Calculated properties

1. Ba2YFe3O8 (barium yttrium iron oxide) (P4/mmm): r²SCAN a-axis length 3.911 Å, lattice parameter c 11.92 Å, density 6.002 g/cm^3, average nearest-neighbour interatomic distance 2.092 Å; vs observed: a = 3.917, c = 11.825 Å (295 K, neutron powder diffraction)
2. Ru4Zr2TiGe2Si2 (Immm): r²SCAN N(E) within ~0.4 eV of EF 0.611 states/eV per atom
3. CBr3F3Ge (C2/m), at 4 GPa: optB88-vdW electron effective mass m* 1.42 m_0
4. TiTaCo4Pt2 intermetallic (Pmm2): r²SCAN (remark: doubtful) mean atomic volume 13.0 Å^3/atom
5. Ta2CuCS2 (P3m1): PBEsol lowest optical phonon frequency at Γ (imaginary shown as negative) 91.70 cm-1
6. Sc2NaAgTe4 (Ima2): r²SCAN heat of formation -1.10 eV atom⁻¹
7. MnRh5Co2 intermetallic (I4/mmm): MACE-MPA-0 (machine-learned potential) heat of formation -0.03 eV atom⁻¹
8. Ta5Nb3Mn4In4 intermetallic (I4mm): SevenNet-0 (machine-learned potential) mean atomic volume 17.5 Å^3/atom
9. GaAl2Te3 (gallium aluminum telluride) (C2/m): r²SCAN+D3(BJ) heat of formation -0.43 eV atom⁻¹
10. Ge3Cl2Br4 (P-3m1), +1.2% biaxial strain in the (0001) plane: B3PW91 calculated bandgap energy 3.47 eV
11. Nb3CrAl2C2 (niobium chromium aluminum carbide) (P3m1): RPA@r²SCAN heat of formation -0.47 eV atom⁻¹
12. Sn2ZnMgP4O16 (C2/m), +1.5% biaxial strain in the (001) plane: PBEsol hole effective mass (harmonic mean over directions) 2.053 m_0, E_strain 3.777 meV atom⁻¹, mean in-plane stress σ∥ (positive = tensile) 3.837 GPa
13. Hf2Ni4ZnGa intermetallic (P-3m1), +1.6% uniaxial strain along [1-100]: PBEsol reflectivity at 589 nm 47.39 %, refractive index at 589 nm 2.705, imaginary part of the refractive index at 589 nm 2.615, refractive index at 193 nm 1.361, imaginary part of the refractive index at 193 nm 2.248
14. TaAlRu intermetallic (Pmma): r²SCAN mean atomic volume 15.5 Å^3/atom
15. body-centered tetragonal tin (I4/mmm): LDA calculated bandgap energy 0.00 eV; vs observed: Sn (α (gray tin), Fd-3m): band gap = 0.0 eV (zero-gap)
16. BaBiCuTe3 (barium bismuth copper telluride) (Cmcm): PBEsol energy at which optical absorption first reaches 10 per micrometre 1.407 eV, reflectivity at 589 nm 50.30 %, refractive index at 589 nm 5.149, imaginary part of the refractive index at 589 nm 1.905, refractive index at 193 nm 1.138, imaginary part of the refractive index at 193 nm 1.909
17. Ga2Al4AsBi5 (P3m1), +2% biaxial strain in the (11-20) plane: MS1 E_strain 4.996 meV atom⁻¹, mean in-plane stress σ∥ (positive = tensile) 1.778 GPa
18. Fe2PdNi6 intermetallic (C2/m): SevenNet-0 (machine-learned potential) bulk modulus K 182 GPa
19. Zr4Cr2IrRh intermetallic (P4/mmm), on the lattice of Nb4Cr2IrRh: LDA calculated bandgap energy 0.00 eV
20. Zr4NiPd3Bi4 (Fmm2): optB88-vdW N(E) within ~0.4 eV of EF 0.765 states/eV per atom
21. Y2Pd3ZnSi4 (yttrium palladium zinc silicide) (P-4m2), +2% biaxial strain in the (001) plane, other dimensions held: PBEsol N(E) within ~0.2 eV of EF 0.305 states/eV per atom, E_strain 11.00 meV atom⁻¹, mean in-plane stress σ∥ (positive = tensile) 5.030 GPa
22. Cs2AgCuBr6 (cesium silver copper bromide) (I4/mmm), +1% biaxial strain in the (001) plane: r²SCAN (remark: doubtful: the gap is so narrow that the bands may be crossed or inverted) calculated bandgap energy 0.11 eV
23. IrPtNi3Al5 (P4mm), +2.4% biaxial strain in the (001) plane: HSE06 N(E) within ~0.2 eV of EF 0.214 states/eV per atom
24. thallium(I) oxide (Tl2O), atomically thin sheet: HSE06 calculated smallest valence-to-conduction band gap at the same k-point 1.481 eV